DFT results

formula; space group; system; method; remark; result; observed
B2CS; I-42d; -; PET-OMat-S (machine-learned potential); -; bulk elastic modulus 216 GPa; -
ordered Cd0.5Zn0.5PbBi2; I-4; -; PBEsol; without LO-TO splitting; maximum zone-center phonon frequency (no LO-TO splitting) 162 cm^-1; -
MoN2F4; P-1; ε = +1.6% along [100], all other strain components zero; rMS-RPBEl; -; total magnetic moment per atom 0.3 μB/atom; -
AlBN2; Cm; ε_biax = -1.5% in the (001) plane; r2SCAN+rVV10; without LO-TO splitting; maximum zone-center phonon frequency (no LO-TO splitting) 1153 cm^-1; -
Al5NPAs3; Cm; -; LDA; -; effective mass of electrons 0.41 mₑ; -
SrAgSi3; I4mm; ε_biax = +1.2% in the (110) plane; r2SCAN-L; -; "density of states N(E) averaged over approximately E_F ± 0.2 eV 0.238 states/eV per atom; energy relative to the unstrained structure 1.602 meV per atom; average in-plane stress (tensile positive) 1.228 GPa"; -
CaMg3P2N6; P1; -; r2SCAN; -; low-frequency dielectric constant 10; -
ordered MoSSe0.5Te0.5; Cm; ε_biax = +1% in the (100) plane; HSE06+D3(BJ); -; lowest q = 0 optical phonon frequency ν_opt (minus sign if imaginary) 113.3 cm^-1; -
Ti2CN; P3m1; -; rev-vdW-DF2; -; cell volume per atom 10 Å3/atom; -
InTaO4; F-43m; -; LDA; without LO-TO splitting; maximum zone-center phonon frequency (no LO-TO splitting) 1021 cm^-1; InTaO4 (P2/c): highest zone-centre phonon = 829 cm⁻¹ (powder, Raman scattering)
ordered Sc0.5In0.25Al0.25N; R-3m; +1.5% biaxial strain parallel to (0001), zero out-of-plane strain; PET-OMAD-S (machine-learned potential); -; "energy relative to the unstrained structure 7.461 meV per atom; average in-plane stress (tensile positive) 7.160 GPa"; -
BaPt3Ag2; P6/mmm; -; OFR2; -; density of states N(E) averaged over approximately E_F ± 0.2 eV 0.333 states/eV per atom; -
rock-salt YN; Fm-3m; -1.5% [001] uniaxial strain; TM; doubtful: the gap is so narrow that the bands may be crossed or inverted; calculated energy gap 0.1 eV; unstrained YN (Fm-3m): band gap = 1.5 eV
W2Ru3Cu3; Amm2; -; PBEsol; -; cell volume per atom 13 Å3/atom; -
Mo2IrRh; Cmmm; -; SCAN; -; "density of states N(E) averaged over approximately E_F ± 0.2 eV 0.483 states/eV per atom; mean Fermi velocity ⟨v_F⟩ 6.745 10⁵ m/s"; -
Mo2CuGa; Pmmm; -; PBEsol; -; "density of states N(E) averaged over approximately E_F ± 0.2 eV 0.536 states/eV per atom; mean Fermi velocity ⟨v_F⟩ 5.387 10⁵ m/s; unscreened plasma energy averaged over polarisation directions 6.060 eV; direction-averaged ρλ 8.785 10⁻¹⁶ Ω m²"; -
Na4PdPtH4; Cmmm; -; PBEsol; -; enthalpy of formation -0.3 eV per atom; -
ZrNbMoP3; R3; in the unit cell of TaNbMoP3; HSE06; -; density of states N(E) averaged over approximately E_F ± 0.2 eV 0.106 states/eV per atom; -
HfSi2C3; Pmm2; -; HSE03; -; calculated direct band gap 1.723 eV; -
La2InSn; P4/mmm; -; r2SCAN; -; cell volume per atom 31 Å3/atom; -
Cd3Zn3S2Te4; Cm; ε_biax = +1.5% in the (001) plane; r2SCAN; -; "energy relative to the unstrained structure 3.616 meV per atom; average in-plane stress (tensile positive) 1.325 GPa"; -
BaSrPdSi; R3m; -; r2SCAN; -; c-axis resistivity scaling figure of merit (ρ_0λ) 123.8 10⁻¹⁶ Ω m²; -
ordered SrZn0.5Cd1.5GeSi; C2; -; r2SCAN+SOC; -; density of states N(E) averaged over approximately E_F ± 0.4 eV 0.229 states/eV per atom; -
Nb5VAl2; I4/mmm; -; HSE06; -; calculated energy gap 0.0 eV; -